Simulation summary

Ce2Si7 [Cmmm, #65] by r²SCAN => V/N 17 Å3/atom
MgCu4Sn-type Ni4MgY by r²SCAN => V/N 14 Å3/atom
NiWO4 [P21/c] by r2SCAN+U => V/N 11 Å3/atom; vs lab value: NiWO4 (P2/c): volume = 10.65 Å³/atom (diffraction)
YOBr [R-3m, #166] by rev-vdW-DF2 => V/N 21 Å3/atom
MnPO4 [Cmcm, #63] by PBE => V/N 11 Å3/atom
Cu2TlS2 [I4/mmm, #139] by r²SCAN => V/N 19 Å3/atom; vs lab value: volume = 19.09 Å³/atom (diffraction)
NbTa2EuO6 [Immm, #71] by r²SCAN => V/N 12 Å3/atom
Pb3Rb2O7 [C2, #5] by r2SCAN+rVV10 => V/N 16 Å3/atom
EuSiF6 [R-3, #148] by PBE => V/N 17 Å3/atom
KLiCrO4 [I222] by r²SCAN => V/N 16 Å3/atom; vs lab value: KLiCrO4 (Pna21): volume = 15.01 Å³/atom (diffraction)
Cu2WO4 [Imm2] by HSE06 => V/N 13 Å3/atom; vs lab value: Cu2WO4 (P1): volume = 12.58 Å³/atom (diffraction)
Hf4Sb2O13 [Ima2, #46] by r2SCANh => V/N 11 Å3/atom
LiNaGeF6 [R3, #146] by r2SCANh => V/N 12 Å3/atom
NiPbF6 [R-3, #148] by PBE => V/N 16 Å3/atom; vs lab value: volume = 13.71 Å³/atom (diffraction)
AgFe3Se5 [Pc] by r²SCAN => V/N 26 Å3/atom
VCrLiF6 [P4_2nm, #102] by r2SCAN+U => V/N 11 Å3/atom
Na2CuBe3P3 [P63/mmc] by r2SCAN+rVV10 => V/N 15 Å3/atom
Mn7Ti6H3 [R32, #155] by r²SCAN => V/N 12 Å3/atom
PtTe [R-3m, #166] by r2SCAN+rVV10 => V/N 23 Å3/atom; vs lab value: volume = 22.65 Å³/atom (diffraction)
AuCuGd2Ge2 [Cm, #8] by r²SCAN => V/N 21 Å3/atom
LuN2O4Cl [Pmc2_1, #26], no spin by r²SCAN => V/N 18 Å3/atom
Ga2Rh4VTi [P4/mmm, #123] by PBE => V/N 14 Å3/atom
RbHBrF [Ima2, #46] by r²SCAN => V/N 25 Å3/atom
Pd2TlSe3 [P-3m1, #164] by r²SCAN => V/N 24 Å3/atom